Calculated properties

Within B3PW91, F5MnRb2 (P4/mmm, tetragonal) (remark: not the ground state) is found to have a largest atomic spin magnetic moment of 3.747 μB. As measured, F5MnRb2 (P4/mmm) has an ordered moment of 3.3 μB (for Mn, give or take 0.1, by neutron diffraction, on a powder). Within HSE06, a neutral Mo vacancy (site 1 of 3) in WMo (Amm2) (36-atom cell, Mo-rich) (remark: doubtful: it includes the strain energy of another functional's geometry) is found to have a ΔEf of 4.11 eV. Within r²SCAN+D3(BJ)-ATM, a (11-20) slab of Al2MgPt4Y (R-3m, rhombohedral) (10.7 Å slab) is found to have a work function of 4.35 eV. Within LDA, a 2D sheet of Mo3Se10W2 is found to have an IP of 5.64 eV. Within PBEsol, Sc3AlTe6 (R-3) is found to have a formation energy from the elements of -1.00 eV/atom. Within r2SCAN, a neutral Ag vacancy in Ag2La5Sb (I4/mcm, tetragonal) (cell size N_atoms = 32) is found to have an average outward displacement of the defect's nearest neighbors of -0.064 angstrom and a largest displacement of a host atom of 0.341 angstrom. A neutral La-on-Cu antisite defect in rhombohedral CuLaO3 (cell size N_atoms = 40) was studied in PBEsol+U, where its near-Fermi-level density of states (DOS, window half-width ≈ 0.4 eV) equals 0.226 states/eV per atom. A Sn-on-Si substitution in Mg2O4Si (Cmc2_1, orthorhombic) (1/6 substitution) was studied in HISS, where its calculated widest DOS gap near the Fermi level EF equals 7.401 eV and its calculated gap between the highest occupied and lowest unoccupied levels equals 7.401 eV. In the lab, undoped Mg2O4Si (forsterite, Pnma) shows a band gap of 8.7 eV (300 K, normal-incidence specular reflectance). Within LDA, a neutral O vacancy in a sheet of AlClO (cell size N_atoms = 24) is found to have a calculated widest DOS gap near the Fermi level EF of 3.620 eV and a calculated gap between the highest occupied and lowest unoccupied levels of 3.620 eV. Within PBEsol+DMFT, a (001) slab of CoF4Rb2 (I4/mmm, tetragonal) (13.7 Å slab) is found to have a largest paramagnetic-state d-shell local moment at long times of 2.930 μB and a max. d-shell μ_inst of 2.942 μB. Within HSE06, Hf2Al (I4/mcm) (remark: doubtful: it includes the strain energy of another functional's geometry) is found to have a formation energy from the elements of -0.31 eV/atom. A Hf-on-Ti substitution in Co3NiTi2 (R-3m, rhombohedral) (1/8 substitution) was studied in rev-vdW-DF2 (remark: doubtful: the cells may be in different spin or electronic states, so their differences needn't come from the stated change), where its near-Fermi-level density of states (DOS, window half-width ≈ 0.4 eV) equals 1.421 states/eV per atom. Within PET-MAD-S 1.6 (machine-learned potential), Al4Ba3 (Immm, orthorhombic) (remark: without LO-TO splitting) is found to have a highest Γ-point phonon frequency of 284 1/cm. MoNb8W2 (C2/m, monoclinic) was studied in PBEsol, where its calculated energy band gap equals 0.00 eV. A (10-11) slab of Ge2LaMn6Sn4 (P6/mmm, hexagonal) (8.1 Å slab) was studied in PBEsol, where its surface energy σ equals 1.43 J/m2. Within PET-OMat-S (machine-learned potential), a (110) slab of Al5CoTaTi3 (P4mm, tetragonal) (5.9 Å slab) is found to have a surface energy σ of 1.75 J/m2.